Calculated properties

compound & space group & system & functional & remark & result & lab value \\
\hline
ScInGa2O6 & R3 & Cd substituting for In, 1 in 4 & PW91 & doubtful: it includes the strain energy of another functional's geometry & substitution energy 2.95 eV & - \\
CuPt-ordered InGaSb2 & R3m & (11-20) surface, 9.1 Å film & r²SCAN & doubtful: it includes the strain energy of another functional's geometry & surface energy 0.45 J/m² & - \\
CdHgBr$_4$ & C2/m & - & PBE+D3(BJ) & - & mean spacing of the layers 6.285 Å & - \\
Mg$_2$CdZnTe$_4$ & Cm & neutral vacancy on the tellurium sublattice (next to 1 Cd, 2 Mg and 1 Zn), supercell size: 32 atoms, reference: pure elements & AM05 & doubtful: it includes the strain energy of another functional's geometry & defect formation energy 3.07 eV & - \\
tetragonal SrTiO3 & I4/mcm & - & PBE+U & - & volume 12.4 Å³ per atom & volume 11.84 Å³/atom (diffraction) \\
HfC & I4/mmm & phosphorus-on-carbon substitution, biaxial ε$_∥$ = +1% on (001), 12.5% P & PBE & - & density of states within about 0.4 eV of the Fermi level 0.165 states/eV per atom & - \\
Mg$_4$Sn$_2$SiGeN$_8$ & P1 & - & HSEsol & - & calculated band gap 3.05 eV & - \\
Fe$_2$Ni$_2$AuCu & Pm & - & PBE & - & lattice constant a 4.467 Å; lattice constant b 2.659 Å; lattice constant c 6.427 Å & - \\
Rb$_4$VS$_4$ & P-43m & neutral sulfur self-interstitial, supercell size: 36 atoms, reference: pure elements & PBE & - & defect formation energy 0.36 eV & - \\
CsKB6H6 & F-43m & - & PBE+D3(BJ) & doubtful & hole mass (harmonic mean over directions) 3.663 m_e & - \\
Co2C & Pnnm & - & PBE & doubtful: it includes the strain energy of another functional's geometry & energy of formation 0.12 eV per atom & formation enthalpy 16.7 kJ/mol (298 K) \\
ZrTiSi2 & Pmn21 & (010) surface, 6.7 Å film & PBEsol & - & mean distance to the nearest neighbour 2.480 Å; distance between the film's outermost nuclei 5.148 Å; shortest distance between two atoms 2.398 Å & - \\
Ga6P5As & Pmm2 & neutral P vacancy (site 1 of 3), 24-atom cell, from the pure elements & SevenNet-l3i5 (machine-learned potential) & - & defect formation energy 2.64 eV & - \\
TiWO$_5$ & Pmn2$_1$ & (100)-oriented surface, d$_{slab}$ = 9.5 Å & PBE & - & mean distance to the nearest neighbour 1.786 Å; distance between the film's outermost nuclei 8.523 Å; shortest distance between two atoms 1.684 Å & - \\
monoclinic NaN$_3$ & - & (100)-oriented surface, d$_{slab}$ = 14.8 Å & optB86b-vdW & doubtful: it includes the strain energy of another functional's geometry & surface energy 0.29 J/m² & - \\
PtNiGe$_2$ & Pmc2$_1$ & (010)-oriented surface, d$_{slab}$ = 6.1 Å & r²SCAN+rVV10 & - & density of states within about 0.2 eV of the Fermi level 0.609 states/eV per atom & - \\
CdCl2-type NiI$_2$ & R-3m & - & PBEsol & not the ground state & largest spin moment on one atom 1.248 μB & ordered moment 1.6 μB (for Ni, 4.2 K, neutron diffraction) \\
InGaZnO$_4$ & R3m & (11-20)-oriented surface, d$_{slab}$ = 8.4 Å & PBE & - & calculated band gap 1.35 eV & bulk InGaZnO4 (R-3m): band gap 3.27 eV (powder, optical gap) \\
TiNbO4 & - & (100) film, about 10 Å thick ({110} on the underlying tetragonal axes), with Se for the outermost O & PBEsol+U & - & work function 5.10 eV & - \\
TiVGe$_2$Si$_2$ & F222 & (110)-oriented surface, d$_{slab}$ = 6.2 Å & r²SCAN & - & density of states within about 0.2 eV of the Fermi level 0.542 states/eV per atom & - \\
HgCdS$_2$ & Cm & copper-on-cadmium substitution (site 2 of 3), site fraction 1/9 & HSE06 & - & net spin moment of the cell 1 μB; largest spin moment on one atom 0.427 μB & - \\
ferroelectric orthorhombic ZrO$_2$ & - & (100)-oriented surface, d$_{slab}$ = 10.4 Å & LDA & - & mean distance to the nearest neighbour 2.022 Å; distance between the film's outermost nuclei 9.696 Å; shortest distance between two atoms 2.013 Å & - \\
wolframite-type ZnWO$_4$ & - & vanadium-on-tungsten substitution, site fraction 1/4 & PBE & doubtful & substitution energy 1.74 eV & - \\
YTaO$_4$ & P2$_1$ & (001)-oriented surface, d$_{slab}$ = 5.3 Å & MACE-MPA-0+D3(BJ) (machine-learned potential) & - & surface energy 2.23 J/m² & - \\